DFT results

ZnTe (F-43m), Cd substituting for Zn, 6.25% Cd
functional: vdW-DF
theoretical largest energy gap near the Fermi level: 1.286 eV
theoretical E_gap (HOMO-LUMO): 1.286 eV
measured: undoped ZnTe (cubic, F-43m): band gap = 2.26 eV (300 K)

indium gallium aluminum nitride InGa5Al2N8 (C222), neutral missing Ga atom (site 2 of 3), supercell size: 32 atoms
functional: DFT (PBEsol)
remark: doubtful
theoretical largest energy gap near the Fermi level: 1.189 eV

TiSnS4 (P2221), neutral Ti vacancy, 24-atom cell
functional: HSE12
theoretical largest energy gap near the Fermi level: 1.454 eV
theoretical E_gap (HOMO-LUMO): 1.454 eV

In2Ga4P3As3 (P1)
functional: HSE06 hybrid DFT
theoretical largest energy gap near the Fermi level: 1.012 eV
theoretical E_gap (HOMO-LUMO): 1.012 eV

magnesium palladium oxide MgPd3O6 (Cmmm), neutral missing Mg atom, supercell size: 40 atoms
functional: HSE06 hybrid DFT
remark: doubtful: the moment doesn't fit the electron count, so bands are partly filled on this k-mesh
theoretical largest energy gap near the Fermi level: 0.872 eV
theoretical E_gap (HOMO-LUMO): 0.000 eV
total spin magnetic moment of the cell: 1 Bohr magnetons
maximum local spin moment: 0.378 Bohr magnetons

magnesium cadmium zinc selenide MgCd2ZnSe4 (Pm)
functional: HSE06 hybrid DFT
theoretical largest energy gap near the Fermi level: 2.045 eV
theoretical E_gap (HOMO-LUMO): 2.045 eV

kesterite copper zinc germanium sulfide (I-4), Ga at the Cu position (site 1 of 2), 1 out of 8
functional: HSE06 hybrid DFT
theoretical largest energy gap near the Fermi level: 1.196 eV
theoretical E_gap (HOMO-LUMO): 0.000 eV
measured: undoped Cu2ZnGeS4 (I-4): band gap = 2.25 eV (single crystal, spectroscopic ellipsometry at room temperature)

In5Ga3P6Sb2 (Fmm2), neutral interstitial Cu atom, supercell size: 32 atoms
functional: DFT (PBEsol)
theoretical largest energy gap near the Fermi level: 0.202 eV
theoretical E_gap (HOMO-LUMO): 0.000 eV